Calculated properties

SrBi3 (C2/m) | r2SCAN | average volume per atom: 35.5 Å³ per atom
Sc6Fe16Ga7Si (Fm-3m) | r2SCAN | average volume per atom: 14.8 Å³ per atom
CoBe2Al4 (Cmcm) | r2SCAN | average volume per atom: 13.2 Å³ per atom
ZnAl2 (Cmcm) | optB86b-vdW | average volume per atom: 16.1 Å³ per atom
Zn3Ti4N7 (R3) | r2SCAN | average volume per atom: 12.0 Å³ per atom
Al2Sn3F12 (C2/m) | r2SCAN | average volume per atom: 14.4 Å³ per atom
LaAcBe2O5 (Cc) | r2SCAN | average volume per atom: 11.9 Å³ per atom
yttrium scandate (YScO3) (Ibca) | r2SCAN | average volume per atom: 13.4 Å³ per atom
Pb3LaTiNb3O14 (P1) | r2SCAN | average volume per atom: 13.9 Å³ per atom
SnONH (C2/m) | HSE06+D3 | average volume per atom: 11.0 Å³ per atom
Ba3Nb5O14N (Cm) | r2SCANh | average volume per atom: 14.0 Å³ per atom
Sr2OBr2 (Ibam) | r2SCAN | average volume per atom: 27.5 Å³ per atom
monoclinic tantalum ditelluride (C2/m) | optB88-vdW | average volume per atom: 27.2 Å³ per atom [observed: volume = 26.32 Å³/atom (diffraction)]
Sc5Ta2B13 (Cmcm) | r2SCAN | average volume per atom: 9.9 Å³ per atom
CsAg3Hg2SnAs4Te2Se10 (C2) | r2SCAN+rVV10 | average volume per atom: 29.1 Å³ per atom
InSbTe2 (R-3m) | r2SCAN+rVV10 | average volume per atom: 31.3 Å³ per atom